r²SCAN predicts that tetragonal GaHg2AgSe4 (space group I-42m, #121) has a mean atomic volume of 27 Å3/atom.
r2SCAN+rVV10 predicts that tetragonal Al3NiRu2 (space group P4/mmm, #123) has a mean atomic volume of 13 Å3/atom.
In the lab, Y2O3 (Ia-3) shows a volume of 14.81 Å³/atom (diffraction). HISS predicts that Y2O3 (space group C2/m) has a mean atomic volume of 13 Å3/atom.
r²SCAN gives Cu4ZrS4 (space group I-42m) a mean atomic volume of 18 Å3/atom.
GGA-PBEsol gives tetragonal Ag2CaBaTe2F2 (space group P4mm, #99) a mean atomic volume of 22 Å3/atom.
PET-OMat-S (machine-learned potential) predicts that tetragonal Ga2Zr2Ti (space group P4/mbm, #127) has a mean atomic volume of 19 Å3/atom.
rev-vdW-DF2 predicts that tetragonal SrCsCl3 (space group P4/mbm, #127) has a mean atomic volume of 35 Å3/atom.
rVV10 gives rhombohedral TiZr3Se8 (space group R-3m, #166) a mean atomic volume of 26 Å3/atom.
PET-OMAD-S (machine-learned potential) predicts that tetragonal W8Ti (space group I4/mmm, #139) has a mean atomic volume of 16 Å3/atom.
PET-OMat-S (machine-learned potential) predicts that HfNb2WC4 (space group Cm) has a mean atomic volume of 11 Å3/atom.
GGA-PBEsol gives hexagonal Co5Fe (space group P-62m, #189) a mean atomic volume of 11 Å3/atom.
Experimentally, InNbO4 (P2/c) has a volume of 11.96 Å³/atom (diffraction). GGA-PBEsol gives InNbO4 (space group C2/c) a mean atomic volume of 12 Å3/atom.
CHGNet 0.3.0+D3(BJ) (machine-learned potential) gives monoclinic VRb2F2Cl4 (space group C2/m, #12) a mean atomic volume of 25 Å3/atom.
GGA-PBEsol gives Ag3Cu7 (space group P4mm) a mean atomic volume of 13 Å3/atom.
MACE-MPA-0 (machine-learned potential) gives orthorhombic PdV5 (space group Cmmm, #65) a mean atomic volume of 14 Å3/atom.
r²SCAN predicts that MgNi2Te3 (space group P6322) has a mean atomic volume of 21 Å3/atom.